Computed values

According to optB88-vdW, WMoSe2Te2 in No. 156 has a volume of 24.3 Å³/atom. At the GGA-PBE level, Li2NbBiO6 in No. 146 (+1% [0001] uniaxial strain) shows a hole mass (harmonic mean over directions) of 1.990 m_e, an energy relative to the unstrained cell of 0.336 meV/atom and a uniaxial stress, positive in tension of 0.862 GPa. According to PBE+D3, Al2NP in P-6m2 has a formation energy of 0.01 eV/atom. According to PET-MAD-S 1.6 (machine-learned potential), PbSn in No. 119 (remark: without LO-TO splitting) has a highest zone-center phonon frequency of 93 cm-1. According to RPBE, Sn2HfTiO6 in No. 107 (at 4 GPa) (remark: doubtful: it relaxed to a cell whose proportions differ from the given one's by over 8%) has a volume of 13.9 Å³/atom. According to GGA-PBEsol, ZrTiNb4Si12 in No. 3 has a volume of 14.6 Å³/atom. At the GGA-PBEsol level, LiInO2 in No. 194 shows a mean electron effective mass of 0.32 m_e. According to PET-OMat-S (machine-learned potential), Mn3Co6In2Sb in No. 164 has a formation energy of -0.03 eV/atom. According to r2SCAN meta-GGA, Hg3S2Te in No. 156 (remark: without LO-TO splitting) has a highest zone-center phonon frequency of 267 cm-1. According to HSE06 hybrid DFT, LaScO3 in No. 156 (same cell size and shape as LaYO3) has a calculated band gap of 4.92 eV. In the lab, unstrained LaScO3 (Pnma) shows a band gap of 6.0 eV (onset of optical conductivity). According to GGA-PBEsol, dolomite-type CaB2SnO6 (at 12 GPa) has a hole mass (harmonic mean over directions) of 2.281 m_e. At the GGA-PBEsol level, NbP in No. 187 ((0001) biaxial strain, ε = +0.5%) shows a volume of 15.7 Å³/atom. At the GW (G0W0@PBE) level, zinc-blende BeSe in No. 216 shows a calculated smallest direct gap of 5.822 eV. Experimentally, it has a smallest direct gap of 5.5 eV (zincblende, direct gap at zone centre). At the r2SCAN+rVV10 level, RuBr3 in No. 193 ((0001)-plane biaxial strain: +2.4%, cell clamped out of plane) shows a calculated band gap of 0.00 eV. At the GGA-PBE level, HfPtSi2 in No. 26 ((010) biaxial strain, ε = -2.4%) shows a density of states within about 0.2 eV of the Fermi level of 0.462 states/eV per atom, an energy relative to the unstrained cell of 10.41 meV/atom and a mean in-plane stress, positive in tension of -4.339 GPa. At the Vashishta (force field) level, beta-tridymite SiO2 (uniaxially strained by +1.6% along [0001], zero transverse strain) shows a lowest optical phonon at the zone centre (negative if imaginary) of -145.8 cm⁻¹. According to SevenNet-l3i5 (machine-learned potential), ordered Ge0.7Si0.3 in No. 160 ((11-20) biaxial strain, ε = -0.5%) has a volume of 22.5 Å³/atom. At the GGA-PBE level, ordered Sn0.5Ge0.5 in No. 225 shows a volume of 24.4 Å³/atom. At the GGA-PBEsol level, a nanosheet of WTeSe (+0.75% in-plane biaxial strain) shows an ionization energy of 4.89 eV. According to DFT-LDA, GeTeO4 in No. 65 (at 10 GPa) has a calculated smallest direct gap of 1.682 eV. At the DFT-LDA level, Ge2ZrSnO6 in P4/mmm shows a lowest optical phonon at the zone centre (negative if imaginary) of -269.9 cm⁻¹ and a mean electronic relative permittivity of 7.903. According to PBE+D3(BJ), zinc-blende SiC (uniaxially strained by -1.5% along [001], zero transverse strain) (remark: without LO-TO splitting) has a highest zone-center phonon frequency of 810 cm-1. In the lab, unstrained SiC (3C (zinc blende), F-43m) shows a highest zone-centre phonon of 797.5 cm⁻¹ (292 K, FTIR reflectance). At the r2SCAN meta-GGA level, TiNbC2 in No. 74 shows a volume of 10.7 Å³/atom. According to PET-OMat-S (machine-learned potential), 2H-AlN (+1.6% [0001] uniaxial strain) has a volume of 10.7 Å³/atom. As measured, unstrained AlN (P63mc) has a volume of 10.43 Å³/atom (diffraction).